Simulation summary

r2SCAN+D3(BJ) run on GaAl3Sb4 in Amm2 (remark: doubtful: it includes the strain energy of another functional's geometry) finished: formation energy = -0.23 eV/atom
revPBE run on VGaC2 in P63mc, No. 186 (remark: doubtful: it includes the strain energy of another functional's geometry) finished: formation energy = 0.37 eV/atom
SevenNet-0 (machine-learned potential) run on Zn2MgO3 in R3, No. 146 finished: formation energy = -1.87 eV/atom
PET-OMat-S (machine-learned potential) run on InGa4Sb5 in R3m finished: formation energy = -0.12 eV/atom
PET-OMat-S+D3(BJ) (machine-learned potential) run on cadmium dichloride (CdCl2) in R-3m, No. 166, nanosheet, 1-layer-thick film finished: formation energy = -1.30 eV/atom
PBE run on NiMn in R-3m (remark: doubtful: it includes the strain energy of another functional's geometry) finished: formation energy = 0.12 eV/atom
PBE run on MoTa3W4 in Pm, No. 6 finished: formation energy = 0.09 eV/atom
PBE+rVV10L run on MnP-type iridium monosilicide finished: formation energy = -0.69 eV/atom; vs experimental value: formation enthalpy -127.6 kJ/mol, or -0.6612 eV/atom (powder, high-temperature mixing calorimetry)
PET-OMat-S (machine-learned potential) run on ordered Ta0.25Nb0.75P in Cm, No. 8 finished: formation energy = -0.97 eV/atom
PBEsol run on VNb4Ta3C6N2 in Cm, No. 8 finished: formation energy = -0.49 eV/atom
LDA run on Sn3ZrSe8 in P-3m1, No. 164, nanosheet, 1-layer-thick film (remark: doubtful: it includes the strain energy of another functional's geometry) finished: formation energy = -0.48 eV/atom
PET-OMAD-S (machine-learned potential) run on Ga2In2P3As in R3m, No. 160 finished: formation energy = -0.25 eV/atom
SevenNet-0 (machine-learned potential) run on InSbTe3 in R3m, sheet, 1 layer (remark: doubtful: it includes the strain energy of another functional's geometry) finished: formation energy = -0.23 eV/atom
SevenNet-l3i5 (machine-learned potential) run on ordered SnSe0.5Te0.5 in R-3m, No. 166 finished: formation energy = -0.36 eV/atom
MACE-MPA-0 (machine-learned potential) run on Ga6Te3Se2S, nanosheet finished: formation energy = -0.48 eV/atom
LDA run on ordered In0.5Ga0.5S in P-3m1, No. 164, nanosheet, 1-layer-thick film (remark: doubtful: it includes the strain energy of another functional's geometry) finished: formation energy = -0.59 eV/atom
PBE run on GaCoAgO3 in Pmn21, No. 31 finished: formation energy = -0.85 eV/atom
PBEsol run on NbSiC2 in R3m, No. 160 finished: formation energy = 0.12 eV/atom
PET-MAD-S 1.6 (machine-learned potential) run on Ta2PdS4Se2 in Cm, No. 8, nanosheet, 1-layer-thick film (remark: doubtful: it includes the strain energy of another functional's geometry) finished: formation energy = -0.91 eV/atom
PBEsol run on ordered Hf0.5Zr0.5Si in Pmn21, No. 31 finished: formation energy = -0.96 eV/atom
LDA run on ordered PtS0.5Se1.5 in P2/m, No. 10, nanosheet, 1-layer-thick film (remark: doubtful: it includes the strain energy of another functional's geometry) finished: formation energy = -0.27 eV/atom
SevenNet-0+D3(BJ) (machine-learned potential) run on BiSbSe3 in R3m, No. 160 finished: formation energy = -0.36 eV/atom
RPBE run on Mg2WMoO8 in C2 (remark: doubtful: it includes the strain energy of another functional's geometry) finished: formation energy = -2.19 eV/atom
PBE run on Sn3SiGe2O12 in P2, No. 3 finished: formation energy = -1.66 eV/atom